Compound	Space group	Case	Functional	Volume per atom [Å3/atom]	experiment
rhombohedral CSi7Sn8	R3m	-	DFT (PBEsol)	26	-
tetragonal CaO3Ti	-	-1.5% uniaxial strain along [110]	SOGGA11	11	unstrained CaO3Ti (I4/mcm): volume 11.76 Å³/atom (298 K, diffraction)
monoclinic C8Si6TaV	Pm	+3% uniaxial strain along [100]	r2SCAN meta-GGA	11	-
monoclinic AlGa2P3	Cm	-	WC	21	-